{"compound": "Mo2S2SeTe", "space_group": "P3m1", "system": "-1% biaxial strain in the (0001) plane", "method": "GW (G0W0@PBE)", "calculated band gap [eV]": 0.83}
{"compound": "HfZrS2Se2", "system": "sheet, -2% biaxial strain in its plane", "method": "PBEsol", "mean distance to the nearest neighbour [Å]": 2.557, "height between the outermost atoms [Å]": 3.282, "shortest distance from Zr to its first shell of neighbours [Å]": 2.520, "longest distance from Zr to its first shell of neighbours [Å]": 2.670}
{"compound": "trigonal In3GaN3As", "space_group": "P3m1", "system": "+2% biaxial strain in the (11-20) plane", "method": "r2SCAN", "volume [Å³/atom]": 17.5}
{"compound": "hexagonal WN", "space_group": "P63mc", "method": "MACE-MPA-0 (machine-learned potential)", "volume [Å³/atom]": 12.0, "experimental value": "WN (P-6m2): volume = 10.23 Å³/atom (diffraction)"}
{"compound": "Zn2SSe", "space_group": "P3m1", "system": "+1% biaxial strain in the (0001) plane, other dimensions held", "method": "PBE", "static permittivity": 10.2}
{"compound": "AuInSn2", "space_group": "P-3m1", "method": "PBE", "elastic constant C13 [GPa]": 32.38, "elastic constant C33 [GPa]": 37.90, "elastic constant C44 [GPa]": 12.95, "Poisson's ratio (Hill average)": 0.361, "longitudinal speed of sound in a polycrystal [km/s]": 2.584, "transverse speed of sound in a polycrystal [km/s]": 1.204}
{"compound": "Ge-IV", "method": "Tersoff (force field)", "shear modulus (Hill average) [GPa]": 37.67, "Young's modulus (Hill average) [GPa]": 96.27, "energy relative to the diamond structure [meV/atom]": 262.9, "experimental value": "Ge (Fd-3m): shear modulus = 54.5 GPa (isotropic aggregate from single-crystal elastic data), Young's modulus = 132 GPa"}
{"compound": "AlB5N6", "space_group": "Amm2", "method": "PBE+D2", "remark": "doubtful: it includes the strain energy of another functional's geometry", "energy of formation [eV/atom]": -1.00}
{"compound": "cubic AlB3Sb4", "space_group": "P-43m", "method": "r2SCAN", "density [g/cm³]": 5.452, "mean distance to the nearest neighbour [Å]": 2.361, "lattice constant a [Å]": 5.501, "mean distance from the Sb site to its 4 nearest neighbours [Å]": 2.385}
{"compound": "orthorhombic GeSiO4", "space_group": "Cmmm", "system": "+3% biaxial strain in the (001) plane", "method": "GW (G0W0@PBE)", "calculated band gap [eV]": 5.10}
{"compound": "orthorhombic BaSrTi2O6", "space_group": "Amm2", "system": "-1% uniaxial strain along [100]", "method": "PBEsol", "volume [Å³/atom]": 12.2}
{"compound": "tetragonal Mn2FePd", "space_group": "P4/mmm", "system": "on the lattice of Mn2FeNi", "method": "TPSS", "net moment [μB/atom]": 1.85}